Bulk modulus, by material and method

layered LiCrO2. Calculations give 138 GPa with r2SCAN meta-GGA, 141 GPa with HSE06 hybrid DFT and 124 GPa with DFT (PBE). Experiment gives 161 GPa (powder, 300 K, synchrotron X-ray diffraction in a diamond anvil cell with neon).

BaZnAsF (P4/nmm). Calculations give 49.04 GPa with DFT (PBE), 55 GPa with r2SCAN meta-GGA and 52 GPa with HSE06 hybrid DFT. Measurements give 56 GPa (powder, synchrotron XRD in a diamond anvil cell to 17.5 GPa).

Bi2O3 (P31c). Calculations give 46 GPa with DFT (PBEsol). Measurements give 32.8 GPa (equation of state from high-pressure diffraction).

PtN2 (Pa-3). Calculations give 327 GPa with the RPA on the bulk modulus (on r2SCAN's orbitals), 332 GPa with r2SCAN+rVV10 and 321 GPa with r2SCAN meta-GGA. Measurements give 354 GPa (X-ray equation of state) and 372 GPa (X-ray equation of state).

ThSe (Pm-3m). Calculations give 100 GPa with r2SCAN meta-GGA. Experiment gives 149 GPa (8-coordinate, high-pressure phase).

AlB2-type CrB2. Calculations give 227 GPa with r2SCAN meta-GGA, 231.1 GPa with HSE06 hybrid DFT and 258 GPa with DFT (PBE). In the lab it is 240.2 GPa (single crystal, 300 K, rectangular parallelepiped resonance) and 228 GPa.

quartz-type GeO2. Calculations give 41.3 GPa with r2SCAN meta-GGA, 37.68 GPa with DFT (PBEsol) and 47.46 GPa with DFT-LDA. Measurements give 39.1 GPa (quartz structure, isothermal, neutron diffraction compression), 42 GPa (single crystal, from measured single-crystal elastic constants) and 30.5 GPa (quartz).

Zr2Ni (I4/mcm). Calculations give 130 GPa with DFT (PBEsol). In the lab it is 119 GPa (CuAl2 (C16) type, extrapolated to 0 K).

orthorhombic OsB2 (Pmmn). Calculations give 324 GPa with r2SCAN meta-GGA, 300 GPa with rVV10 and 312 GPa with DFT (PBE). Experiment gives 365 GPa (X-ray diffraction under pressure) and 343 GPa (equation of state).

SmS (Fm-3m). Calculations give 84.9 GPa with PET-OMat, Reuss's bound at 300 K, on a structure that the potential relaxed and DFT didn't and 102 GPa with DFT (PBEsol). In the lab it is 47.5 GPa (black (semiconducting), approximate), 47.6 GPa (X-ray) and 50.3 GPa.

hexagonal WC (P-6m2). Calculations give 426.4 GPa with HSE06 hybrid DFT, 410 GPa with DFT (PBEsol) and 429 GPa with PBE0. In the lab it is 384 GPa (WC-type (Bh), given as compressive modulus), 443 GPa (α-WC), 439 GPa (hexagonal) and 421 GPa.

Ni(SCN)2 (C2/m). Calculations give 28.79 GPa with rev-vdW-DF2 and 30 GPa with r2SCAN+rVV10. Experiment gives 15.6 GPa (295 K, neutron powder diffraction to 6.7 kbar) and 17 GPa (295 K, synchrotron powder XRD to 4 kbar).